Formula	Symmetry	System	Theory	Remark	Result	experiment
Cr2MnSb3	P-3m1	+1% biaxial strain in the (0001) plane	DFT (PBEsol)	-	perpendicular strain ε⊥ along the (0001) normal -0.685 %	-
10H-ZnS	-	-1.6% biaxial strain in the (0001) plane	DFT (LDA)	-	CBM effective mass 0.17 mₑ	unstrained ZnS (phase not stated): electron mass 0.28 m_e (300 K)
HfOHCl	Pmm2, no. 25	-	DFT (PBE)	-	density 6.607 g/cm^3; average nearest-neighbour interatomic distance 1.724 Å; lattice parameter a 3.022 Å; cell parameter along the b axis 3.405 Å; c-axis length 5.640 Å; average distance from the Hf site to its 6 nearest neighbors 2.444 Å	-
HgLiP	F-43m, no. 216	-	DFT (LDA)	doubtful	Voigt–Reuss–Hill shear modulus 36.32 GPa; isotropic Young's modulus in the Voigt–Reuss–Hill (VRH) scheme 92.02 GPa; elastic stiffness constant C11 104.0 GPa; elastic stiffness constant C12 46.68 GPa; elastic stiffness constant C44 42.58 GPa; ν_VRH 0.267	-
L10 AuCu	P4/mmm	at 6 GPa	DFT (PBEsol)	-	mean atomic volume 14 Å³ per atom	AuCu (P4/mmm) at ambient pressure: volume 14.39 Å³/atom (diffraction)
Zr4SSeTe6	Pm, no. 6	-	r2SCAN+rVV10	doubtful: it includes the strain energy of another functional's geometry	formation enthalpy -1.1 eV/atom	-
HfNb2N3	P-3m1	-	DFT (PBEsol)	-	N(E) within ~0.2 eV of EF 0.414 states/eV per atom	-
Nb3TaO8	Cmmm, no. 65	-	hybrid DFT (HSE06)	-	computed Eg 0.0 eV	-
HfSSe	-	isolated sheet, on the lattice of MoSSe	HSE03	doubtful: this k-mesh is coarse for a metal	work function 5.7 eV	-
Pb2SSe	-	isolated sheet	vdW-DF-cx	-	computed direct gap Eg,dir 1.322 eV	-
TiO2	Fm-3m, no. 225	on the lattice of ZrO2	DFT (PBE)	-	mh* (harmonic average over directions) 0.571 mₑ	unstrained TiO2 (anatase, I41/amd): hole mass 0.8 m_e
FePtPd6	Cmcm	on the lattice of FePtNi6	DFT (PBEsol)	-	computed Eg 0.0 eV	-
InMg5	P-62m, no. 189	-	SCAN	doubtful	N(E) within ~0.2 eV of EF 0.433 states/eV per atom	-
GeSi2	Imm2, no. 44	at 2 GPa	PET-OMAD-S (machine-learned potential)	without LO-TO splitting	ω_max(Γ) 490 cm⁻¹	-
L12 NiAu3	Pm-3m	-	DFT (PBE)	doubtful	N(E) within ~0.2 eV of EF 0.607 states/eV per atom; average band velocity magnitude at EF 5.260 10⁵ m/s	-
Al4Se3S	P3m1	+1.5% biaxial strain in the (0001) plane	HSE06@PBE	-	computed Eg 1.8 eV	-
TiV2HfO8	Pm, no. 6	at 8 GPa	DFT (PBEsol)	-	computed Eg 0.0 eV	-
cubic perovskite TiMgO3	-	-	DFT (r2SCAN)	-	mean atomic volume 11 Å³ per atom	TiMgO3 (R-3): volume 10.25 Å³/atom (diffraction)
GaIn3Te4	P3m1, no. 156	-	r2SCAN+D3(BJ)	-	mh* (harmonic average over directions) 0.191 mₑ	-
InTe	P63/mmc, no. 194	-	MACE-MPA-0+D3(BJ) (machine-learned potential)	without LO-TO splitting	ω_max(Γ) 197 cm⁻¹	-
Bi3Ag4Sb	P-6m2, no. 187	-	MACE-MPA-0 (machine-learned potential)	-	mean atomic volume 26 Å³ per atom	-
B2NP	P3m1	-	DFT (PBEsol)	-	lattice parameter a 2.876 Å; c-axis length 4.853 Å; density 3.181 g/cm^3; average nearest-neighbour interatomic distance 1.689 Å	-
VWSi4	C2/m	-	DFT (PBE)	-	density 7.241 g/cm^3; average nearest-neighbour interatomic distance 2.577 Å; lattice parameter a 8.459 Å; cell parameter along the b axis 3.193 Å; c-axis length 6.360 Å; β (conventional cell) 112.1 degrees	-
AlNb3C2	P63/mmc, no. 194	-	DFT (LDA)	doubtful: it includes the strain energy of another functional's geometry	formation enthalpy -0.6 eV/atom	-